Al5As2Sb3 (R3m) | r²SCAN | ρ_calc: 4.033 g/cm3 | ⟨d_NN⟩: 2.546 Å | unit cell dimension a: 4.227 Å | ⟨d⟩ from the Al site to its 4 NNs: 2.592 Å
Ga3BP3Bi (Amm2) | rev-vdW-DF2 | m_h* (harmonic average over directions): 0.118 m0
NaAgO2 (C2/c) | r²SCANh | calculated direct band gap: 2.765 eV
TlCu3SeS (C2/m) | r²SCAN | mean bond length at the Se site for 4-fold coordination: 2.453 Å | mean bond length at the S site for 4-fold coordination: 2.299 Å
ordered Mg2Sn0.5Ge0.5 (P4/mmm) | GGA-PBEsol | shear sound speed (polycrystalline): 3.126 km s⁻¹ | Debye temperature from elastic constants: 359.7 K
ordered Sc0.5In0.5N (Pmm2) | GGA-PBEsol | B_0: 194 GPa
ordered Sn0.5Ge1.5C (Cm) | r²SCAN | enthalpy of formation: 0.59 eV atom⁻¹
Cu2ScAlSe4 (I-42m) | GW (G₀W₀@HSE06) | calculated VBM–CBM gap: 2.43 eV
CuZnAs (Cmcm) | optPBE-vdW | calculated VBM–CBM gap: 0.00 eV
PtPdTe4 (P2_1/c) | optB86b-vdW (remark: doubtful: it includes the strain energy of another functional's geometry) | enthalpy of formation: -0.28 eV atom⁻¹
Al4BSb5 (R3m) | DFT-LDA | calculated VBM–CBM gap: 0.00 eV
L12 TiPd3 (Pm-3m), +1.5% biaxial strain in the (111) plane, other dimensions held | r²SCAN | ⟨d_NN⟩: 2.766 Å | shortest Pd–neighbor distance in the first coordination shell: 2.766 Å | distance from Pd to its farthest first-shell neighbor: 2.794 Å
Cs3ReO4 (I-42m) | DFT-LDA (remark: without LO-TO splitting) | top zone-centre optical mode: 863 cm⁻¹
ordered In2SnTe0.5S0.5 (I-4) | PET-MAD-S 1.6 (machine-learned potential) | G_H: 17.83 GPa | E_VRH: 46.55 GPa | stiffness matrix element C11: 53.43 GPa | stiffness matrix element C12: 32.21 GPa | stiffness matrix element C13: 32.53 GPa | stiffness matrix element C33: 57.45 GPa
MoSbBi (I4/mmm), at 2 GPa | r²SCAN+D3(BJ) | lowest Γ-point phonon frequency excluding acoustic modes (imaginary reported as negative): 17.26 cm⁻¹
anticotunnite lithia | r²SCAN+D3(BJ)-ATM | atomic volume: 7.4 Å³/atom; vs observed: Li2O (Fm-3m): volume 8.18 Å³/atom (diffraction)
MgCd2Te3 (Cmc2_1), uniaxial strain ε = -0.75% along [001] | MACE-MPA-0 (machine-learned potential) | strain energy: 0.305 meV atom⁻¹ | uniaxial stress (tension positive): -0.360 GPa
PbSiGe2 (C2/m), +1% uniaxial strain along [010] | r²SCAN | distance from Si to its farthest first-shell neighbor: 2.689 Å | average transverse strain: -0.251 %
CsGaPH (P3m1) | GGA-PBEsol | m_h* (harmonic average over directions): 0.493 m0 | G_H: 25.15 GPa | E_VRH: 62.02 GPa | stiffness matrix element C11: 91.12 GPa | stiffness matrix element C12: 23.90 GPa
MgZn4S5 (R3m), on the lattice of MgCd4S5 | B1WC | calculated VBM–CBM gap: 2.38 eV
InGaAlN3 (P3m1) | GGA-PBEsol | Debye temperature from elastic constants: 547.2 K
In3P2As (Imm2) | r²SCAN | effective mass of electrons: 0.05 m0
ordered Cd0.8Mg0.2Se0.4Te0.6 (R3m) | optB88-vdW | calculated VBM–CBM gap: 0.20 eV
KAlS2 (R-3m) | PET-OMAD-S (machine-learned potential) | stiffness matrix element C44: 32.92 GPa | Voigt-Reuss-Hill Poisson ratio ν_VRH: 0.234 | longitudinal wave velocity of the polycrystalline aggregate: 6.177 km s⁻¹ | shear sound speed (polycrystalline): 3.642 km s⁻¹ | Debye temperature from elastic constants: 442.0 K
ZnSiPSb (I2_12_12_1), using the ZnSiPAs cell parameters | HSE | calculated VBM–CBM gap: 0.92 eV
ordered Mg0.5Hg0.5Se0.5Te0.5 (R3m) | r²SCAN+SOC (remark: doubtful: it includes the strain energy of another functional's geometry) | enthalpy of formation: -0.76 eV atom⁻¹
NaMoCl6 (R-3), +3% strain along [0001], no Poisson relaxation | GGA-PBEsol | lowest Γ-point phonon frequency excluding acoustic modes (imaginary reported as negative): 50.86 cm⁻¹
SrHgIn2Ge (I4mm) | PET-MAD-S 1.6 (machine-learned potential) | lowest Γ-point phonon frequency excluding acoustic modes (imaginary reported as negative): 31.86 cm⁻¹
ordered Cd0.5Mg0.5S0.5Se0.5 (P3m1) | r²SCAN (remark: without LO-TO splitting) | top zone-centre optical mode: 370 cm⁻¹
NaCaBi (F-43m) | GGA-PBEsol (remark: doubtful) | mean clamped-ion dielectric constant: 8.144 | directionally averaged long-wavelength refractive index: 2.854
Sc2PBi (P6_3/mmc) | r²SCAN+SOC | DOS near E_F (about ±0.2 eV): 0.462 states/eV per atom
Ti3Nb2Pd (P4/mmm) | BEEF-vdW | atomic volume: 17.0 Å³/atom